Computed values

Au3ZnGa2 in P4/mmm, tetragonal; DFT (PBEsol); bulk resistivity × MFP, c direction 12.28 10⁻¹⁶ Ω m²
Li3Ga in Fm-3m, cubic, -2.4% (110) biaxial strain; HSE06 hybrid DFT; calculated band-gap energy 0.00 eV
RbMgAgTe2 in I-4m2, tetragonal; PET-OMat-S (machine-learned potential) (remark: without LO-TO splitting); highest-frequency Γ mode without LO–TO splitting 243 1/cm
LiRbTe in F-43m, cubic; HSE06 hybrid DFT; average volume per atom 39.8 Å3/atom
InBi in P42/mnm, tetragonal; PET-OMAD-S (machine-learned potential); average volume per atom 40.2 Å3/atom; vs measured: InBi (P4/nmm): volume 29.88 Å³/atom (diffraction)
La3NiAl5 in P-62m, hexagonal; PBEsol+DMFT; maximum PM-phase persistent d-shell moment 0.041 μB; maximum instantaneous local moment of a d shell 1.023 μB; quasiparticle mass enhancement 1.038
AgIn2SbS2 in I-4m2, tetragonal; PET-MAD-S 1.6 (machine-learned potential); lowest optical phonon frequency at Γ (imaginary shown as negative) 33.00 1/cm
MgCd3O4 in P-4m2, tetragonal; DFT-LDA; average volume per atom 14.4 Å3/atom
ScHOSe in P21/m, monoclinic; r2SCAN meta-GGA; average volume per atom 14.3 Å3/atom
NaCl-type GaN; DFT (PBEsol); average volume per atom 9.4 Å3/atom; vs measured: GaN (P63mc): volume 11.52 Å³/atom (diffraction)
Ca3As2P in P-62m, hexagonal, under uniaxial strain of +1.5% in the [0001] direction; r2SCAN meta-GGA; E_strain 1.726 meV atom⁻¹; uniaxial stress (tension positive) 1.440 GPa
Sn2Si3Ge5 in R3m, +2.25% shear strain between [0001] and [1-100]; rev-vdW-DF2; E_strain 1.381 meV atom⁻¹; shear stress τ 0.783 GPa
ZrCoNiZn in F-43m, cubic, under uniaxial strain of +1% in the [111] direction; MS-B86bl; density of states within about 0.2 eV of the Fermi energy 0.843 states/eV per atom; average v_F 2.940 10⁵ m/s
BaHfF6 in R-3m, rhombohedral; DFT (PBEsol); static dielectric constant κ 14.9
B4N3P in Pm, monoclinic; HSE06 hybrid DFT; calculated band-gap energy 1.93 eV
L11 PtCu in R-3m, rhombohedral, +4.5% (11-20) biaxial strain; PET-OMAD-S (machine-learned potential); E_strain 56.28 meV atom⁻¹; average in-plane stress (σ_xx + σ_yy)/2 (tensile > 0) 14.27 GPa
Li3VS3Se in R3m, rhombohedral; vdW-DF3-opt1; average volume per atom 25.4 Å3/atom
In2AlN3 in P3m1, trigonal, under uniaxial strain of -1% in the [0001] direction; revM11; calculated E_g^dir 6.848 eV
RbCuO2 in Cmcm, orthorhombic; r2SCAN meta-GGA; average volume per atom 19.4 Å3/atom; vs measured: volume 19.50 Å³/atom (diffraction)
FeNi5 in P-6m2, hexagonal; DFT (PBEsol); formation energy 0.01 eV/atom
GaSb3Se4Te2 in R3m, rhombohedral, +0.8% (0001) biaxial strain; r²SCAN+rVV10; length of lattice vector a 4.073 angstrom; cell length c 57.69 angstrom; mass per unit volume 6.048 g/cm^3; average nearest-neighbor distance ⟨d_NN⟩ 2.813 angstrom; shortest Se nearest-neighbour distance 2.612 angstrom; d_max from Se to its first coordination shell 2.802 angstrom
FeIrSi2 in P4/mmm; r2SCAN meta-GGA; calculated band-gap energy 0.00 eV
Na3LiB2F10 in C2/m; r2SCAN meta-GGA; mass per unit volume 2.414 g/cm^3; average nearest-neighbor distance ⟨d_NN⟩ 1.625 angstrom; length of lattice vector a 13.21 angstrom; b lattice parameter 5.768 angstrom; cell length c 5.602 angstrom; conventional-cell β 112.0 deg
FeB-type TiSi in Pnma; TPSS; average volume per atom 14.6 Å3/atom
Ga3AlP2As2 in Pmm2, orthorhombic; DFT (PBEsol) (remark: doubtful); one-third of the trace of the high-frequency dielectric tensor 11.13; isotropically averaged refractive index n(λ → ∞) 3.336
GePb3C3Sn in Amm2, orthorhombic; DFT (PBEsol); Θ_D (elastic) 232.9 K
LiLa2NbO6 in P21/c, +3% shear strain between [001] and [010]; PET-OMAD-S+D3(BJ) (machine-learned potential) (remark: without LO-TO splitting); highest-frequency Γ mode without LO–TO splitting 681 1/cm
LaVO4 in I41/a, started as C2/c; HSE06 hybrid DFT; calculated band-gap energy 4.62 eV; vs measured: LaVO4 (monoclinic monazite, P21/c): band gap 3.5 eV (powder)
BeLi2SnS4 in I-4, tetragonal; DFT (PBEsol); compression modulus 46 GPa
CaAg2Se2 in P-3m1, trigonal; DFT (PBEsol) (remark: without LO-TO splitting); highest-frequency Γ mode without LO–TO splitting 190 1/cm
InAl3P4 in P-4m2, tetragonal, at 2 GPa; SCAN+rVV10; calculated E_g^dir 1.815 eV
NiCu4 in I4/m, +2.4% biaxial strain in the (001) plane; DFT (PBEsol); density of states within about 0.2 eV of the Fermi energy 0.437 states/eV per atom; E_strain 5.524 meV atom⁻¹; average in-plane stress (σ_xx + σ_yy)/2 (tensile > 0) 3.086 GPa